DFT results

Mg2Pt3As [R-3m, #166] by SevenNet-0 (machine-learned potential) → average volume per atom 18 Å3/atom
Mo6IrPt [P4/mmm] by r2SCAN meta-GGA → basal-plane ρ_e-ph at room temperature 19.91 micro-ohm cm, ρ_ph(300 K) along c 24.11 micro-ohm cm, electron-phonon coupling strength λ 1.165, mean free path of electrons at room temperature 3.160 nm
InGaAl2N4 [P-42m, #111] by HSE06 hybrid DFT → calculated electronic band gap 3.1 eV
Cs2Bi2O5 [P1, #1], -2.25% uniaxial strain along [100] by r2SCAN meta-GGA → long-wavelength index of refraction (isotropic average) 1.901
Cr3Si [Fm-3m, #225], -0.8% uniaxial strain along [001] by r²SCAN-L (remark: doubtful) → magnetic moment per atom 0.5 Bohr magnetons per atom
VAu5 [P4/mmm, #123] by HSE06 hybrid DFT (remark: not the ground state; doubtful) → calculated electronic band gap 0.0 eV
WPt [Pmma, #51] by HSEsol+SOC → calculated electronic band gap 0.0 eV
Mg6Te5S [Pm] by vdW-DF-cx → hole eff. mass (directional harmonic avg.) 0.525 m₀, energy of mixing ΔE_mix (reference states: MgS and MgTe, both in space group R3m) 22.73 meV/atom
CdSbBr [P21/m, #11] by optB88-vdW → K_0 21 GPa
Zn7S5SeTe [R3m] by HSE06 hybrid DFT → calculated electronic band gap 0.0 eV
Si3C [P-3m1, #164], +3% uniaxial strain along [11-20], other dimensions held by GFN1-xTB (tight binding) → density of states within about 0.2 eV of the Fermi energy 0.126 states/eV per atom, E_strain 7.836 meV/atom, longitudinal stress in uniaxial tension (+) or compression (−) 5.085 GPa
spinel MnV2O4, on the lattice of ZnV2O4 by DFT (PBEsol) → density of states within about 0.4 eV of the Fermi energy 0.816 states/eV per atom, spin polarization around the Fermi energy 56.37 %, largest on-site spin moment 3.871 μB; vs experiment: MnV2O4 (Fd-3m): ordered moment 4.2 μB (for Mn, roughly, at 5 K, by neutron diffraction, on a powder)
Sr2SnPbBr8 [C2/m, #12] by r²SCAN+rVV10 → ρ 4.443 g cm⁻³, mean distance to the closest neighbouring atom 3.014 Å, lattice constant a 12.39 Å, lattice constant b 8.897 Å, cell parameter along the c axis 9.891 Å, cell angle beta (conventional cell) 128.6 deg
ScGa3Al2 [P-3m1, #164], on the lattice of YGa3Al2 by LDA+SOC → calculated electronic band gap 0.0 eV
Ca2ScNbO6 [Fm-3m, #225] by BEEF-vdW → electron effective mass m* 0.63 m₀
Rh [Fm-3m, #225] by r²SCAN-L → average volume per atom 14 Å3/atom; vs experiment: volume 13.75 Å³/atom (diffraction)
zinc-blende ZnSe, at 1 GPa by HSE06 hybrid DFT → average volume per atom 23 Å3/atom; vs experiment: ZnSe (F-43m) at ambient pressure: volume 22.55 Å³/atom (diffraction)
Zr4GeSi [I422], -4.5% biaxial strain in the (100) plane, other dimensions held by r2SCAN meta-GGA → density of states within about 0.2 eV of the Fermi energy 0.407 states/eV per atom, E_strain 87.20 meV/atom, ⟨σ_∥⟩ (tension positive) -17.43 GPa
Ba2Ga4Se3STe4 [Pm, #6] by r2SCAN meta-GGA (remark: doubtful: two programs disagree under PBEsol) → average distance between S and its 2 nearest neighbours 2.312 Å
RbPbSbCl6 [P312, #149], at 1.5 GPa by PBEsol+D3 → calculated minimum direct band gap 2.791 eV
B5P2As2Sb [R3m] by DFT (PBEsol) → lowest optical phonon frequency at Γ (imaginary shown as negative) 85.02 cm⁻¹, relative permittivity ε_r (electronic contribution, averaged over directions) 10.10, long-wavelength index of refraction (isotropic average) 3.178
SrHOI [P63mc], -2% biaxial strain in the (0001) plane by r2SCAN meta-GGA → lattice constant a 4.192 Å, cell parameter along the c axis 11.63 Å, ρ 4.345 g cm⁻³, mean distance to the closest neighbouring atom 1.875 Å, distance from iodine to the closest atom in its first coordination shell 3.065 Å, longest I bond length in the first coordination shell 3.829 Å
AgLiHgSiTe4 [I-4, #82] by PBEsol+D3(BJ) → lowest optical phonon frequency at Γ (imaginary shown as negative) 17.41 cm⁻¹
Ba2HfSe4 [I4/mmm, #139], +1.5% biaxial strain in the (001) plane, other dimensions held by PBEsol+D3(BJ) → lowest optical phonon frequency at Γ (imaginary shown as negative) -33.55 cm⁻¹